PET-OMat-S (machine-learned potential) run on MoW3Nb (Fmm2), at 2 GPa finished: V/N = 16 Å³/atom
PBEsol run on GaAgTi (P6_3/mmc), +1% (0001) biaxial strain finished: density of states within about 0.2 eV of the Fermi energy = 0.876 states/eV per atom, direction-averaged in-plane stress σ_ip (positive for tension) = 2.626 GPa
SevenNet-0+D3(BJ) (machine-learned potential) run on NpF3 (P6_3/m) finished: bulk modulus K = 56 GPa
HSE06 run on In7P3As3Sb (Imm2), [100], [001] shear strain component = +3.38% finished: theoretical minimum vertical band gap = 0.474 eV
PBEsol run on CdSr2GeN (P2_1/m) finished: V/N = 24 Å³/atom
optB86b-vdW run on AgNi4Ir (P3m1) finished: magnetic moment per atom = 0.5 μB per atom
HSE06 run on Ge6SSe3Te2 (P3m1), +3% biaxial strain in the (0001) plane, other dimensions held finished: theoretical minimum vertical band gap = 1.045 eV, harmonic average of the effective mass of holes over crystal directions = 0.395 m_0, direction-averaged in-plane stress σ_ip (positive for tension) = 3.381 GPa
GW (G0W0@HSE06) run on MgCdSi2As4 (I-4) finished: theoretical band gap = 1.9 eV
SG4 run on BiAlRbH (P3m1) (remark: without LO-TO splitting) finished: highest-frequency Γ mode without LO–TO splitting = 1565 1/cm
PET-MAD-S 1.6 (machine-learned potential) run on HgMgNa2F6 (R3), R3 site ordering, fraction of unlike pairs = 46% finished: energy difference ΔE with respect to the R3 arrangement having 100% dissimilar-atom pairs = 8.949 meV atom⁻¹
r2SCAN run on Mo2ZrSiC4 (P3m1), -0.5% (11-20) biaxial strain finished: strain component in the direction normal to (11-20) = 0.457 %
HSE06 run on Sb2O2Se (Immm) (remark: doubtful) finished: theoretical band gap = 0.2 eV
vdW-DF2 run on Sn4Ge2S3Te3 (P2/m) finished: enthalpy of formation = -0.3 eV/atom
PBEsol run on Cs2IrF6 (P-3m1) finished: enthalpy of formation = -2.2 eV/atom
r2SCAN run on Nb11Ta (Immm), +1% (010) biaxial strain finished: V/N = 18 Å³/atom
r2SCAN run on Al3WTi2Sc2 (I-4m2) finished: density of states within about 0.2 eV of the Fermi energy = 0.545 states/eV per atom
HSEsol run on Sn2Ir (Fm-3m), +1.6% biaxial strain parallel to (001), zero out-of-plane strain finished: theoretical band gap = 0.0 eV; vs measured: unstrained Sn2Ir (Fm-3m): band gap = 0 eV (a metal, no gap)
PBEsol run on PtCoRuNb (Pmmm), +1.5% (001) biaxial strain finished: V/N = 14 Å³/atom
HSE06+D3 run on C2H6Zn (P2_1/c), at 2 GPa (remark: without LO-TO splitting) finished: highest-frequency Γ mode without LO–TO splitting = 3146 1/cm
HSE06+D3(BJ) run on C10H24Cu2N4O8 (P-1), at 0.5 GPa (remark: not the ground state) finished: magnetic moment per atom = 0.0 μB per atom
PBEsol run on PtDySb (I-4m2), uniaxial strain ∥ [001]: +1% finished: V/N = 23 Å³/atom
AM05 run on NbAs (Cmcm) finished: density of states within about 0.4 eV of the Fermi energy = 0.518 states/eV per atom
MACE-MPA-0 (machine-learned potential) run on Ru5MoSi4 (P4/mmm) finished: polycrystalline shear modulus in the Voigt-Reuss-Hill approximation = 130.1 GPa, E_VRH = 341.9 GPa, C11 = 536.5 GPa, C12 = 174.6 GPa, C13 = 209.8 GPa, C33 = 502.1 GPa
PET-OMat-S (machine-learned potential) run on Cr3Ti5 (P4/mmm) finished: lowest zone-center optical phonon frequency (negative if imaginary) = 42.12 1/cm
PBEsol run on HgMgSi2P4 (I-4) finished: electron band mass = 0.27 m_0
r2SCAN run on In9Ir2Sr (P6/mmm), +1.2% (11-20) biaxial strain finished: density of states within about 0.4 eV of the Fermi energy = 0.253 states/eV per atom, E_strain = 2.163 meV atom⁻¹, direction-averaged in-plane stress σ_ip (positive for tension) = 1.184 GPa
RPA@r2SCAN run on K3SF (Pm-3m) finished: enthalpy of formation = -1.9 eV/atom
PET-OMAD-S (machine-learned potential) run on AlInAs2 (P3m1), -2% (11-20) biaxial strain finished: V/N = 25 Å³/atom
rSCAN run on cubic TiS2 (Fd-3m) finished: V/N = 20 Å³/atom; vs measured: TiS2 (C2/m): volume = 39.12 Å³/atom (diffraction)
MACE-MPA-0 (machine-learned potential) run on Cd3Pt3La2 (Amm2) finished: polycrystalline shear modulus in the Voigt-Reuss-Hill approximation = 18.74 GPa, E_VRH = 50.76 GPa, polycrystalline Poisson's ratio ν (Hill average) = 0.354, polycrystalline longitudinal elastic wave velocity v_l = 2.807 km s⁻¹, aggregate shear-wave velocity V_S = 1.333 km s⁻¹, Debye temperature Θ_D from the average sound velocity = 155.6 K
r2SCAN run on CuSrO2 (Cmcm), uniaxial strain ∥ [010]: -2% finished: lattice constant a = 3.423 Å, cell parameter along the b axis = 11.07 Å, c = 5.666 Å, volumetric mass density = 5.665 g/cm^3, nearest-neighbor distance averaged over all atoms = 2.096 Å, shortest bond length from O to its first coordination sphere = 1.927 Å; vs measured: CuSrO2 (Cmcm): a = 3.57, b = 16.32, c = 3.91 Å (300 K, on the paper's own axes); unstrained CuSrO2 (Cmcm): density = 5.32 g/cm³ (single crystal, X-ray density)
BLYP+D3(BJ) run on SeO2Cl2 (Fdd2), at 8 GPa (remark: doubtful: it relaxed to a cell whose proportions differ from the given one's by over 8%) finished: V/N = 17 Å³/atom